crystal	space group	system	method	remark	result	expt.
cubic Mn3Ga	Fm-3m	at 1.5 GPa	DFT-r2SCAN	doubtful: the cell isn't fully relaxed	D(E) averaged from about 0.2 eV below to about 0.2 eV above E_F 0.786 states/eV per atom; ⟨v_F⟩ 2.521 10⁵ m/s; spin polarization near the Fermi level -25.06 %; largest atomic spin magnetic moment 3.690 μ_B	Mn3Ga (I4/mmm) at ambient pressure: ordered moment 3 μB (powder, for Mn, neutron diffraction)
hexagonal Al1 Mg2 Pt1	#194	-	OFR2	-	D(E) averaged from about 0.2 eV below to about 0.2 eV above E_F 0.281 states/eV per atom	-
B2 CoFe	Pm-3m	+0.8% uniaxial strain along [001]	WC	-	D(E) averaged from about 0.2 eV below to about 0.2 eV above E_F 0.818 states/eV per atom; ⟨v_F⟩ 3.671 10⁵ m/s; spin polarization near the Fermi level -61.57 %; largest atomic spin magnetic moment 2.737 μ_B	unstrained CoFe (Pm-3m): ordered moment 2.9 μB (for Fe, ordered alloy, neutron diffraction and magnetometer)
rhombohedral P1 Sb1 Zn1	#160	-	DFT (LDA)	-	D(E) averaged from about 0.2 eV below to about 0.2 eV above E_F 0.292 states/eV per atom; ⟨v_F⟩ 9.616 10⁵ m/s	-
tetragonal Fe7 Sn1	#139	-1% [001] uniaxial strain	DFT-PBEsol	-	D(E) averaged from about 0.2 eV below to about 0.2 eV above E_F 0.886 states/eV per atom; spin polarization near the Fermi level -11.47 %; largest atomic spin magnetic moment 2.442 μ_B; MCA energy (positive for easy-axis anisotropy) 0.046 meV per atom; uniaxial magnetocrystalline anisotropy constant K_u (positive for easy axis) 0.616 MJ/m³; local orbital moment on the most magnetic species 0.056 μ_B	-
Ni	-	-	TPSS	-	D(E) averaged from about 0.2 eV below to about 0.2 eV above E_F 1.529 states/eV per atom; ⟨v_F⟩ 2.949 10⁵ m/s; spin polarization near the Fermi level -78.92 %; largest atomic spin magnetic moment 0.656 μ_B	ordered moment 0.6 μB (for Ni, reduced to saturation at 0 K)
tetragonal Br2 Cl2 Cr1 Rb2	#139	fixed Rb2MgCl2Br2 cell	DFT-r2SCAN	-	D(E) averaged from about 0.2 eV below to about 0.2 eV above E_F 0.154 states/eV per atom; spin polarization near the Fermi level 100 %; largest atomic spin magnetic moment 3.819 μ_B	-
monoclinic Ge2 Se6 Te1	#12	+1.6% (010) biaxial strain	OFR2	-	D(E) averaged from about 0.2 eV below to about 0.2 eV above E_F 0.155 states/eV per atom	-
hexagonal Al3 Co1	#194	+0.75% [0001] uniaxial strain	HSE12s	-	D(E) averaged from about 0.2 eV below to about 0.2 eV above E_F 0.144 states/eV per atom; energy relative to the unstrained structure 0.710 meV per atom; uniaxial stress (tension positive) 2.241 GPa	-
tetragonal ordered NbMn2Ge0.5Si0.5	#123	-	DFT (LDA)	-	D(E) averaged from about 0.2 eV below to about 0.2 eV above E_F 1.011 states/eV per atom; largest atomic spin magnetic moment 0.000 μ_B	-
HfZrCo2Pt2Zn2	P-4m2	-	TM	-	D(E) averaged from about 0.2 eV below to about 0.2 eV above E_F 0.301 states/eV per atom; spin polarization near the Fermi level 83.95 %; largest atomic spin magnetic moment 1.163 μ_B	-
rhombohedral As2 Pb1 Sn1	#160	+1.2% shear deformation between [11-20] and [1-100]	rMS-RPBEl	-	D(E) averaged from about 0.2 eV below to about 0.2 eV above E_F 0.455 states/eV per atom; ⟨v_F⟩ 7.893 10⁵ m/s	-